Calculated properties

- Ti4Al (#74), (100)-oriented surface, 4.4 Å thick film: PBEsol work function φ 4.1 eV
- LiBa2AlS4 (P21/m), (001) surface, 15.6 Å film: HSE06 surface energy σ 0.5 J/m²
- VMoNi8 (#83): r2SCAN bulk modulus B 243 GPa
- SnHg3S4 (#121): r2SCAN lattice parameter a 6.070 angstrom, length of lattice vector c 12.07 angstrom
- ordered PbSe0.5Te0.5 (#10): HSE06 calculated minimum direct band gap 0.842 eV [expt.: PbSe0.5Te0.5 (alloy, Fm-3m): band gap 0.3 eV (300 K, optical gap)]
- Ca2MgS3 (P-3m1), (11-20) surface, 9.7 Å film: r2SCAN+rVV10 surface energy σ 1.1 J/m²
- PrCd2 (P6/mmm): PBEsol volume per atom 23 Å^3/atom [expt.: PrCd2 (P-3m1): volume 25.29 Å³/atom (diffraction)]
- BaNi2Ge (R-3m), (11-20) surface, 8.2 Å film: HSE06 (remark: doubtful) DOS within ~0.2 eV of E_F 0.580 states/eV per atom
- MgCu3S2Te2 (C2): HSE06 DOS within ~0.4 eV of E_F 0.433 states/eV per atom
- MgCuP (P63/mmc), Ga substituting for Mg, 12.5% Ga: LDA DOS within ~0.4 eV of E_F 0.166 states/eV per atom
- Hf5Zr2N2 (#12), (010)-oriented surface, 6.6 Å thick film: r2SCAN+SOC calculated VBM–CBM gap 0.0 eV
- Fe2PtNi (#139), (100)-oriented surface, 3.6 Å thick film: PBEsol+DMFT largest persistent d-electron local moment in the paramagnet 2.875 μ_B, maximum equal-time d-shell moment 2.987 μ_B
- BaAuIn2Ge (#107), (100)-oriented surface, 7.0 Å thick film: LDA surface energy σ 0.8 J/m²
- Cr3Si-type triniobium aluminide, Ir on the Nb site, on 1 of 24 sublattice sites: r2SCAN DOS within ~0.4 eV of E_F 1.059 states/eV per atom
- ScV2Ga4 (#139), (101)-oriented surface, 8.0 Å thick film: WC DOS within ~0.2 eV of E_F 0.980 states/eV per atom
- InAlPSb (#156), Bi on the Sb site, x_Bi = 5.56%: LDA DOS within ~0.4 eV of E_F 0.132 states/eV per atom